Within HSE06+D3(BJ), C7H3BrN4 (space group P21) (at 1.5 GPa) is found to have a conduction-band effective mass of 2.79 m_0. Within r2SCAN, Ta2HfSiC4 (space group P3m1) (constrained to the Ta2TiSiC4 lattice) is found to have an elastic stiffness c33 of 257.4 GPa, an elastic stiffness c44 of 45.96 GPa, an isotropic Poisson ratio (VRH) of 0.391, a polycrystalline longitudinal elastic wave velocity v_l of 5.585 km/s, a transverse elastic wave velocity in the polycrystal of 2.364 km/s and a Debye temperature Θ_D from the average sound velocity of 339.4 K. MgZnLa2Ge2 (space group Immm) was studied in PET-MAD-S 1.6 (machine-learned potential), where its shear modulus (VRH average) equals 32.13 GPa, its VRH-averaged elastic modulus E equals 79.82 GPa, its isotropic Poisson ratio (VRH) equals 0.242, its polycrystalline longitudinal elastic wave velocity v_l equals 4.003 km/s, its transverse elastic wave velocity in the polycrystal equals 2.335 km/s and its Debye temperature Θ_D from the average sound velocity equals 267.0 K. Within PBEsol, Ta7Pt6 (space group R-3m) (-1% strain applied along the [11-20] axis) is found to have a mean density of states in a window of roughly ±0.4 eV centred on E_F of 0.695 states/eV per atom, a strain energy of 2.263 meV atom⁻¹ and a uniaxial normal stress (compression negative) of -4.426 GPa. Within MACE-MPA-0 (machine-learned potential), Co8Pt (space group I4/mmm) is found to have a volume per atom of 12 Å³/atom. Within SevenNet-l3i5 (machine-learned potential), SrScSb (space group I4/mmm) is found to have an enthalpy of formation of -0.8 eV atom⁻¹. Within MACE-MPA-0 (machine-learned potential), V2NiRu7Si6 (space group Fmm2) (-2.25% biaxial strain in the (001) plane) is found to have a strain energy of 14.47 meV atom⁻¹ and a mean biaxial stress (tension positive) of -8.097 GPa. Within HSE06, Ni3CuAl2 (space group P3m1) (ε_biax = -1.2% in the (11-20) plane) is found to have a calculated band-gap energy of 0.0 eV. Within SevenNet-0 (machine-learned potential), KCaTi2O6 (space group P4/mmm) is found to have an enthalpy of formation of -2.7 eV atom⁻¹. NaCdF3 (space group Pm-3m) was studied in r2SCAN (remark: doubtful), where its hole effective mass m_h* harmonically averaged over directions equals 0.999 m_0. Hf2Sn (space group P63/mmc) was studied in r2SCAN, where its enthalpy of formation equals -0.3 eV atom⁻¹. Within DD-PBE0, Na3AlF6 (space group I4/mmm) (external pressure of 10 GPa) is found to have a calculated E_g (direct) of 12.10 eV. An isolated sheet of AmOI was studied in r2SCAN (remark: doubtful), where its mean density of states in a window of roughly ±0.2 eV centred on E_F equals 0.463 states/eV per atom and its spin polarization near E_F equals 100 %. Cd4SSe2Te (space group P-4m2) was studied in HSE06, where its calculated E_g (direct) equals 1.464 eV. Li2ZnTi3O8 (space group P213) (ε_biax = +0.8% in the (001) plane) was studied in PBEsol, where its total (electronic + ionic) dielectric constant equals 32. When unstrained Li2ZnTi3O8 (alloy, P4332) is measured, the static permittivity is 26.8 (Hakki-Coleman microwave resonator). Pd5Ga (space group Pmmn) was studied in PET-OMAD-S (machine-learned potential), where its lowest Γ-point phonon frequency excluding acoustic modes (imaginary reported as negative) equals 29.93 cm⁻¹. Within OFR2, Co7Sn (space group Fm-3m) is found to have a net magnetization of 1.3 Bohr magnetons per atom. Within r2SCAN, In4SeS (space group Amm2) is found to have a mean density of states in a window of roughly ±0.2 eV centred on E_F of 0.212 states/eV per atom. Ge2BiSc3Te8 (space group Pm) (+0.5% strain applied along the [010] axis) was studied in rev-vdW-DF2, where its strain energy equals 0.125 meV atom⁻¹ and its uniaxial normal stress (compression negative) equals 0.272 GPa. SrAg2IrF8 (space group P2/m) was studied in r2SCAN, where its enthalpy of formation equals -2.1 eV atom⁻¹. C6H15Cl3CuN2O (space group Pna21) (external pressure of 1 GPa) was studied in rVV10, where its calculated band-gap energy equals 0.8 eV. Within N12, LaIr2Zn2 (space group I4/mmm) is found to have a volume per atom of 19 Å³/atom. La2Co4InGa3 (space group P-4m2) was studied in MACE-MPA-0 (machine-learned potential), where its volume per atom equals 18 Å³/atom. Si3GeC2 (space group Cmc21) (+0.5% strain applied along the [100] axis) was studied in HSE06, where its calculated E_g (direct) equals 2.200 eV, its hole effective mass m_h* harmonically averaged over directions equals 0.618 m_0, its strain energy equals 0.328 meV atom⁻¹ and its uniaxial normal stress (compression negative) equals 1.645 GPa.